Calculated properties

ordered In1.5Al1.5N2As (P3m1), (0001) biaxial strain, ε = -1.5% by r2SCAN meta-GGA => a 3.567 angstrom, c-axis length 17.91 angstrom, theoretical density 5.311 g/cm3, ⟨d_NN⟩ 2.104 angstrom, shortest As–X distance (X in the first shell) 2.326 angstrom, longest As–neighbour distance in the first coordination sphere 2.632 angstrom
ordered HfS1.2Se0.8 (P3m1) by PBE+D3(BJ) => a 3.650 angstrom, c-axis length 29.39 angstrom, theoretical density 6.861 g/cm3, ⟨d_NN⟩ 2.584 angstrom, shortest S–X distance (X in the first shell) 2.537 angstrom, longest S–neighbour distance in the first coordination sphere 2.551 angstrom
Pb7SeTe6 (C2/m) by DFT (PBEsol) => a 19.71 angstrom, b-axis lattice constant 4.522 angstrom, c-axis length 11.07 angstrom, theoretical density 8.332 g/cm3, ⟨d_NN⟩ 3.163 angstrom, lattice parameter β (conventional cell) 112.0 °
2H-carborundum (P63mc), (0001) biaxial strain, ε = +0.75% by DFT (PBE) => a 3.113 angstrom, c-axis length 5.064 angstrom, theoretical density 3.133 g/cm3, ⟨d_NN⟩ 1.903 angstrom, shortest C–X distance (X in the first shell) 1.903 angstrom, longest C–neighbour distance in the first coordination sphere 1.908 angstrom [lab value: unstrained SiC (2H wurtzite, P63mc): density = 3.2 g/cm³ (single crystal, X-ray density, X-ray diffraction); unstrained SiC (α, wurtzite, P63mc): a = 3.081, c = 5.039 Å]
Ni2AgCuIn2 (Amm2) by DFT (PBEsol) => a 4.210 angstrom, b-axis lattice constant 5.424 angstrom, c-axis length 8.920 angstrom, theoretical density 8.452 g/cm3, ⟨d_NN⟩ 2.521 angstrom
InGa3Al2N6 (P3m1), +2.4% biaxial strain in the (0001) plane by DFT (PBE) => a 3.321 angstrom, c-axis length 15.69 angstrom, theoretical density 5.120 g/cm3, ⟨d_NN⟩ 1.964 angstrom, shortest N–X distance (X in the first shell) 1.901 angstrom, longest N–neighbour distance in the first coordination sphere 2.214 angstrom
wurtzite CuCl (P63mc), -1.5% biaxial strain in the (0001) plane by DFT (PBEsol) => a 3.664 angstrom, c-axis length 6.299 angstrom, theoretical density 4.490 g/cm3, ⟨d_NN⟩ 2.252 angstrom, shortest Cl–X distance (X in the first shell) 2.252 angstrom, longest Cl–neighbour distance in the first coordination sphere 2.298 angstrom [lab value: unstrained CuCl (P63mc): a = 3.91, c = 6.42 Å (high-temperature form, above 412 C); unstrained CuCl (cubic, F-43m): density = 4.14 g/cm³ (298 K)]
Mn2ZrTiO6 (R3), +3.6% biaxial strain in the (0001) plane by DFT (PBEsol) (remark: not the ground state) => a 5.457 angstrom, c-axis length 13.59 angstrom, theoretical density 4.903 g/cm3, ⟨d_NN⟩ 2.025 angstrom, shortest Ti–X distance (X in the first shell) 1.927 angstrom, longest Ti–neighbour distance in the first coordination sphere 2.081 angstrom
NaCo5O3F5 (Cm), under uniaxial strain of +1.5% in the [010] direction by DFT (PBE) (remark: not the ground state) => a 10.56 angstrom, b-axis lattice constant 6.083 angstrom, c-axis length 6.212 angstrom, theoretical density 4.621 g/cm3, ⟨d_NN⟩ 1.976 angstrom, shortest O–X distance (X in the first shell) 1.848 angstrom
Pb5Se3Te2 (C2/m), +1% biaxial strain in the (001) plane by DFT (PBEsol) => a 14.78 angstrom, b-axis lattice constant 4.457 angstrom, c-axis length 10.69 angstrom, theoretical density 8.267 g/cm3, ⟨d_NN⟩ 3.089 angstrom, shortest Se–X distance (X in the first shell) 3.041 angstrom
WReSe4 (P-6m2), 6 GPa by r²SCAN+rVV10 => a 3.242 angstrom, c-axis length 12.34 angstrom, theoretical density 10.14 g/cm3, ⟨d_NN⟩ 2.508 angstrom, average Se-site bond length (3 nearest neighbors) 2.508 angstrom
rock-salt YN (Fm-3m) by DFT (PBE) => a 4.896 angstrom, theoretical density 5.823 g/cm3, ⟨d_NN⟩ 2.448 angstrom, shortest N–X distance (X in the first shell) 2.448 angstrom, longest N–neighbour distance in the first coordination sphere 2.448 angstrom [lab value: a = 4.877 Å (NaCl type, 296 K), density = 5.89 g/cm³ (X-ray density)]
ordered MoS1.75Se0.25 (Pm), (001) biaxial strain, ε = -4.5% by PBE+D3(BJ) => a 5.232 angstrom, b-axis lattice constant 3.023 angstrom, c-axis length 12.38 angstrom, theoretical density 5.827 g/cm3, ⟨d_NN⟩ 2.382 angstrom, shortest Se–X distance (X in the first shell) 2.501 angstrom
ordered InTe0.5Se0.5 (R3m) by PBE+D3(BJ) => a 4.190 angstrom, c-axis length 25.45 angstrom, theoretical density 5.615 g/cm3, ⟨d_NN⟩ 2.756 angstrom
1T-SnSe2 (P-3m1) by PBE+D3(BJ) => a 3.841 angstrom, c-axis length 6.002 angstrom, theoretical density 5.990 g/cm3, ⟨d_NN⟩ 2.732 angstrom [lab value: a = 3.811, c = 6.141 Å (diffraction), density = 6.01 g/cm³ (trigonal)]
Ca2Mg2Fe6O13 (Pm) by PBE+U => a 5.420 angstrom, b-axis lattice constant 6.205 angstrom, c-axis length 8.556 angstrom, lattice parameter β (conventional cell) 99.70 °